Simulation summary

## palladium monogermanide (PdGe) [P6$_3$/mmc]
optB88-vdW results
volume: 17.8 Å³ per atom
experimental value: PdGe (Pnma): volume 15.75 Å³/atom (diffraction)

## HfTi$_2$Ga$_4$ [Immm], at 16 gigapascals
r2SCAN results
volume: 14.8 Å³ per atom